DFT results

Crystal  Space group  Case  Method  Remark  Result  lab value
ordered In₀.₅Al₀.₅P  P3m1, #156  -  DFT (LDA)  -  hole effective mass (harmonic mean over directions) 0.254 m_e  -
CaMnAsBi  I4/mmm, #139  biaxial ε∥ = +4.5%, (001) plane  HSE03  doubtful: the step to a band edge, which was taken from another method's bands, may not hold here  theoretical minimum vertical band gap 0.561 eV  -
ordered Si₀.₅Ge₀.₅  R3m, #160  biaxial ε∥ = -1%, (112̄0) plane  Tersoff (force field)  -  mean atomic volume 21 Å³ per atom  -
InGa5As3Sb3  Cm  -  SevenNet-0 (machine-learned potential)  -  formation enthalpy -0.2 eV atom⁻¹  -
YLuH₆O₆  P6̄, #174  -  DFT (PBEsol)  -  mean atomic volume 8 Å³ per atom  -
B6N5Sb  P-62m  -  GFN1-xTB (tight binding)  -  mean atomic volume 10 Å³ per atom  -
Bi₂CrNiO₆  C2/c, #15  -  PBE+U  -  lattice parameter along the a axis 9.675 Å; length of lattice vector b 5.507 Å; cell length c 9.764 Å; β (conventional cell) 109.0 degrees  -
γ-CuBr  F4̄3m, #216  -  PET-OMat-S (machine-learned potential)  -  longitudinal wave velocity of the polycrystalline aggregate 3.460 km/s; polycrystalline transverse sound velocity 1.556 km/s; elastic Debye temperature θD 183.3 K  longitudinal speed of sound = 3.33 km/s (single crystal, low temperature, resonant Brillouin scattering), Debye temperature = 207 K (300 K)
SrZrCo₄As₄  C2/m, #12  spin polarization neglected  DFT (PBEsol)  -  mean atomic volume 15 Å³ per atom  -
ordered Si₀.₅Sn₀.₅  I4̄m2, #119  -  optB88-vdW  -  formation enthalpy 0.4 eV atom⁻¹  -
Ta₃SbSe₁₀  Pmm2, #25  -  SevenNet-l3i5 (machine-learned potential)  -  formation enthalpy -0.3 eV atom⁻¹  -
Na2La2Si3O10  I4/mmm  -  DFT (r2SCAN)  -  lattice parameter along the a axis 3.527 Å; cell length c 29.37 Å; mass density 5.162 g cm⁻³; ⟨dNN⟩ 1.892 Å  -
TiTaNb₂Ru₄  Amm2, #38  -  MACE-MPA-0 (machine-learned potential)  -  Voigt–Reuss–Hill shear modulus 77.16 GPa; Young's modulus (Voigt–Reuss–Hill average) 206.9 GPa; Voigt-Reuss-Hill Poisson ratio ν_VRH 0.341; longitudinal wave velocity of the polycrystalline aggregate 5.441 km/s; polycrystalline transverse sound velocity 2.675 km/s; elastic Debye temperature θD 356.7 K  -
Ta2O5  Pmmn  +2.25% biaxial strain in the (010) plane  HSE06@PBE  -  theoretical minimum vertical band gap 4.990 eV  unstrained Ta2O5 (Amm2): band gap = 4.0 eV (powder, diffuse reflectance)
ordered Sc₀.₅Ga₀.₁₂₅Al₀.₃₇₅N  Pm, #6  -1% axial strain in the [100] direction  DFT (PBEsol)  -  hole effective mass (harmonic mean over directions) 0.312 m_e; strain-induced change in total energy 1.351 meV atom⁻¹; uniaxial tensile stress (negative in compression) -4.196 GPa  -
β-Nb₂N  -  biaxial ε∥ = +1.2%, (0001) plane  r²SCAN+D3(BJ)-ATM  -  DOS within ~0.2 eV of EF 0.371 states/eV per atom  -
Pd₃Nb₂Se₈  Pbam, #55  biaxial ε∥ = -3.6%, (010) plane  MACE-MPA-0+D3(BJ) (machine-learned potential)  -  strain-induced change in total energy 15.10 meV atom⁻¹; average of the two in-plane principal stresses (tension taken as positive) -2.941 GPa  -
SnZnSe₂  I4/mcm, #140  -  DFT (PBEsol)  -  DOS within ~0.4 eV of EF 0.425 states/eV per atom  -
hexagonal close-packed Ru  -  8 GPa  rSCAN  -  DOS within ~0.2 eV of EF 0.763 states/eV per atom  -
ordered MnS₀.₅Se₀.₅  P6̄m2, #187  -1% axial strain in the [11̄00] direction  DFT (PBEsol)  -  lattice parameter along the a axis 3.488 Å; cell length c 5.949 Å; mass density 5.824 g cm⁻³; ⟨dNN⟩ 2.472 Å; shortest Se–neighbor distance in the first coordination shell 2.563 Å; distance from selenium to the furthest atom in its first coordination sphere 2.571 Å  -
wurtzite MgSe  -  -  HSE06@PBE  -  theoretical minimum vertical band gap 3.439 eV  MgSe (zinc blende, F-43m): band gap = 4.05 eV (300 K)
wurtzite SnC  -  -  RPBE  -  theoretical energy gap 1.0 eV  -
SnTaSeTe3  P3m1  -  DFT (PBEsol)  -  DOS within ~0.2 eV of EF 0.815 states/eV per atom  -
Sc₂AlN₃  P3̄m1, #164  +3% axial strain along [11̄00] at fixed cross-section  DFT (LDA)  -  theoretical energy gap 0.3 eV  -
ordered Na₀.₅Li₀.₅NbS₃  R32, #155  -  SevenNet-0 (machine-learned potential)  without LO-TO splitting  top zone-centre optical mode 390 cm⁻¹  -
ZrSeTe  P6̄m2, #187  +2% axial strain in the [112̄0] direction  DFT (LDA)  -  strain-induced change in total energy 1.325 meV atom⁻¹; uniaxial tensile stress (negative in compression) 1.086 GPa  -
ordered Cd₀.₅Zn₀.₅Se  Cm, #8  -  DFT (PBEsol)  -  mean atomic volume 25 Å³ per atom  -
Hf₂MoN₃  Immm, #71  -  PET-OMat-S (machine-learned potential)  -  lowest optical phonon frequency at Γ (imaginary shown as negative) -133.5 cm⁻¹  -
YScInN₃  Imm2, #44  -  PET-OMat-S+D3(BJ) (machine-learned potential)  -  compression modulus 173 GPa  -
hexagonal InN  -  biaxial ε∥ = -3.6%, (112̄0) plane  WC  -  mean atomic volume 15 Å³ per atom  unstrained InN (P63mc): volume = 15.39 Å³/atom (diffraction)
SnSe2  -  sheet  DFT (r2SCAN)  -  CBM depth below vacuum 5.2 eV  -
ordered Ta₀.₅Nb₀.₅SbO₅  Pm, #6  biaxial ε∥ = -0.75%, (100) plane  PET-OMAD-S (machine-learned potential)  -  mean atomic volume 14 Å³ per atom  -